First-principles data

formula	space group	functional	remark	heat of formation [eV per atom]	lab value
orthorhombic YBa$_{4}$SbS$_{8}$	Cmmm, #65	vdW-DF-C09	doubtful: it includes the strain energy of another functional's geometry	-1.85	-
FeNiTi2O6	R3	r²SCAN	-	-2.54	-
tetragonal Al$_{3}$Co$_{4}$Ta	I4/mmm, #139	r2SCAN+rVV10	-	-0.52	-
hexagonal Nb$_{2}$Mg$_{4}$O$_{9}$	P6$_{3}$/m, #176	HSE06	-	-2.84	Nb2Mg4O9 (P-3c1): formation enthalpy -3.057 eV/atom (powder, DSC heat of reaction of MgO with Nb2O5)
orthorhombic MnEr$_{2}$BaO$_{5}$	Immm, #71	PBEsol	-	-2.83	-
monoclinic Zn$_{4}$S$_{2}$SeTe	Pm, #6	PET-OMAD-S (machine-learned potential)	-	-0.63	-
orthorhombic Hg$_{3}$STe$_{2}$	Imm2, #44	PET-OMat-S (machine-learned potential)	-	-0.14	-
rhombohedral ScLuCs$_{2}$Se$_{4}$	R$\bar{3}$m, #166	r²SCAN	-	-1.90	-